Calculated properties

We ran PBEsol on ordered Cs₀.₇₅Rb₀.₂₅CaAs₀.₅Sb₀.₅ (space group I4mm) (remark: doubtful) and found that its hole mass (harmonic mean over directions) is 1.114 m_e.

We ran rev-vdW-DF2 on BiIn₂SbTe₆ (space group Pm) (remark: doubtful: it includes the strain energy of another functional's geometry) and found that its formation energy is -0.20 eV per atom.

When LaCuSnS3 (space group P21/m) is calculated with SevenNet-l3i5 (machine-learned potential) (remark: doubtful: it relaxed to a cell whose proportions differ from the given one's by over 8%), the formation energy is -1.08 eV per atom.

When Zr₂InN (space group R3m) is calculated with HSE06, the computed band gap is 0.00 eV.

When Zr₂CO (space group Pmma) is calculated with SevenNet-0 (machine-learned potential), the volume is 12.8 Å³ per atom.

When ordered AlP₀.₅As₀.₅ (space group P3m1) (on the lattice of Ga2PAs) is calculated with r²SCAN+SOC, the computed smallest direct gap is 2.354 eV.

We ran PBEsol on Mg₂ZnSTe₂ (space group Imm2) and found that its volume is 27.8 Å³ per atom.

When Cd₄Hg₂S₃Se₃ (space group Cm) is calculated with Stillinger-Weber (force field), the shear modulus (Hill average) is 30.49 GPa, the Young's modulus (Hill average) is 77.96 GPa, the highest zone-centre vibration of the computed cell is 358.3 cm⁻¹, the Poisson's ratio (Hill average) is 0.278, the longitudinal speed of sound in a polycrystal is 3.994 km/s and the transverse speed of sound in a polycrystal is 2.213 km/s.

We ran PBEsol on ordered RuSi₀.₅Ge₁.₅ (space group P3m1) and found that its resistivity times mean free path, ρλ (along c) is 22.72 10⁻¹⁶ Ω m².

When Si5C (space group P3m1) (+1.6% biaxial strain in the (0001) plane) is calculated with LDA, the density of states within about 0.2 eV of the Fermi level is 0.118 states/eV per atom, the energy relative to the unstrained cell is 4.681 meV/atom and the mean in-plane stress, positive in tension is 2.981 GPa.

When Pt2Mo-type VNi₂ is calculated with r2SCAN, the lattice constant a is 2.500 Å, the lattice constant b is 3.536 Å, the lattice constant c is 7.534 Å, the density is 8.394 g/cm³ and the mean distance to the nearest neighbour is 2.494 Å. In experiments on VNi2 (Immm), a = 2.559, b = 3.549, c = 7.641 Å (diffraction, on the paper's own axes).

When Ba₃MoO₆ (space group C2/m) (-1% biaxial strain in the (010) plane) is calculated with r2SCAN, the static dielectric constant is 42.6.

When La₄O (space group Pm3̄m) is calculated with HISS, the lowest optical phonon at the zone centre (negative if imaginary) is 76.28 cm⁻¹.

When SiAs (space group I4mm) is calculated with GAM, the computed band gap is 0.00 eV. When SiAs (C2/m) is measured, the band gap is 1.45 eV (powder, diffuse reflectance).

When wurtzite beryllium telluride (at 4 GPa) is calculated with HSE06 (remark: without LO-TO splitting), the highest zone-center phonon is 552 cm⁻¹. Measurements on BeTe (F-43m) find a highest zone-centre phonon of 461 cm⁻¹ (film, Raman scattering).

We ran AM05 on MgZnGe (space group F-43m) and found that its density of states within about 0.2 eV of the Fermi level is 0.184 states/eV per atom and its mean Fermi velocity is 8.535 10⁵ m/s.

We ran r2SCAN on Ti₂Co₃NiAl₆ (space group I4mm) and found that its volume is 12.9 Å³ per atom.

When TaZrN (space group P4/nmm) (on the lattice of TaMoN) is calculated with optPBE-vdW, the density of states within about 0.2 eV of the Fermi level is 0.698 states/eV per atom.

When ordered Mg₀.₇₅Zn₀.₂₅O (space group Cmmm) (-2% biaxial strain in the (001) plane) is calculated with r2SCAN, the energy relative to the unstrained cell is 9.842 meV/atom and the mean in-plane stress, positive in tension is -8.426 GPa.

We ran r2SCAN on La₂P (space group I4₁/amd) and found that its density is 4.992 g/cm³, its mean distance to the nearest neighbour is 2.918 Å, its lattice constant a is 5.897 Å, its lattice constant c is 11.82 Å and its mean distance from the La site to its 3 nearest neighbours is 2.938 Å.

When ordered Cs₀.₅Rb₀.₅CdP (space group P4mm) is calculated with PBEsol, the volume is 27.8 Å³ per atom.

When ordered Mg₀.₅Cd₀.₂₅Zn₀.₂₅S (space group R3m) is calculated with r²SCAN+D3(BJ), the mean electronic relative permittivity is 6.334 and the long-wavelength refractive index (mean over directions) is 2.517.

When Mn4BC (space group I422) is calculated with r2SCAN, the computed band gap is 0.00 eV.

We ran CAM-B3LYP on YSc₂AlN₄ (space group R3m) and found that its computed band gap is 4.42 eV.